Simulation summary

Sn<sub>5</sub>Ge<sub>3</sub>Si<sub>2</sub> in Cm; GGA-PBE; calculated bandgap energy 0.00 eV
Fe<sub>4</sub>Ni in C2/m, under biaxial strain of +1.5% in the (100) plane; GGA-PBE; calculated bandgap energy 0.00 eV
SnPtS<sub>4</sub> in P2/m, pressurized to 2 GPa; vdW-DF-cx; calculated bandgap energy 0.31 eV
3C-SiC in F-43m, under biaxial strain of +1% in the (111) plane; GW (G₀W₀@PBE); calculated bandgap energy 2.15 eV [expt.: unstrained SiC (3C, F-43m): band gap = 2.39 eV]
WCrO<sub>6</sub> in P42<sub>1</sub>2, in the WMoO<sub>6</sub> lattice; GGA-PBE (remark: doubtful); calculated bandgap energy 0.00 eV
InGaAs<sub>2</sub> in P3m1; HSE; calculated bandgap energy 0.53 eV [expt.: Ga0.5In0.5As (alloy): band gap = 0.8 eV (polycrystal, 100 K, direct, n = 5e16 to 2.5e18 cm-3, photoconductivity)]
Ba2ZrTiO6 in P4mm, -2% uniaxial strain along [100]; HSE03; calculated bandgap energy 3.81 eV [expt.: unstrained Ba2ZrTiO6 (alloy, Pm-3m): band gap = 3.3 eV (diffuse reflectance)]
MoAg in Cmmm, under biaxial strain of -1.6% in the (100) plane; GGA-PBEsol; calculated bandgap energy 0.00 eV
Cr<sub>3</sub>NiBi<sub>4</sub> in P-3m1, in the Cr<sub>3</sub>NiSb<sub>4</sub> lattice; LAK; calculated bandgap energy 0.00 eV
BaSrTi<sub>2</sub>O<sub>6</sub> in Pm; PBE0+D3(BJ)-ATM; calculated bandgap energy 4.51 eV [expt.: BaSrTi2O6 (alloy, Pm-3m): band gap = 3.46 eV (film, optical absorption edge)]
MnP-type PdGe in Pnma, under biaxial strain of +2% in the (010) plane; GGA-PBEsol; calculated bandgap energy 0.00 eV
LaYRh<sub>6</sub>Sn<sub>4</sub> in P6/mmm; BLYP; calculated bandgap energy 0.00 eV
HfZrTiO<sub>6</sub> in P3m1; r²SCAN; calculated bandgap energy 2.26 eV
Zn<sub>3</sub>Se<sub>2</sub>Te in P-3m1, in the Sn<sub>3</sub>Se<sub>2</sub>Te lattice; WC; calculated bandgap energy 0.00 eV
Pb<sub>4</sub>SSe<sub>2</sub>Te in Pmmm; r²SCAN; calculated bandgap energy 0.42 eV
Al<sub>2</sub>ZrO<sub>5</sub> in Cmcm; PBE0@PBE; calculated bandgap energy 7.50 eV
AlSb in R-3m, at 2 GPa; revTPSS; calculated bandgap energy 0.00 eV [expt.: AlSb (F-43m) at ambient pressure: band gap = 1.6 eV]
cubic La<sub>2</sub>O<sub>3</sub> in Ia-3; GGA-PBE; calculated bandgap energy 3.52 eV [expt.: La2O3 (C-form, Ia-3): optical gap = 5.6 eV (film, onset of strong absorption, UV absorption edge)]
Fe2CoNi in P2/m; GGA-PBE; calculated bandgap energy 0.00 eV
α-BeO; r²SCAN; calculated bandgap energy 8.34 eV [expt.: band gap = 10.59 eV (ground-state structure, not zinc-blende; at Γ)]
KLaZr2O6 in Amm2; GGA-PBEsol; calculated bandgap energy 3.21 eV
CaMgF<sub>4</sub> in P4/mmm, +2% (100) biaxial strain, out-of-plane dimension fixed; WC; calculated bandgap energy 5.87 eV
LiBS<sub>2</sub> in R3m; HSE06@PBE; calculated bandgap energy 2.00 eV
Sc<sub>2</sub>In<sub>3</sub>AlN<sub>6</sub> in Amm2, ε_[010] = +1.5%, uniaxial; GGA-PBEsol; calculated bandgap energy 1.26 eV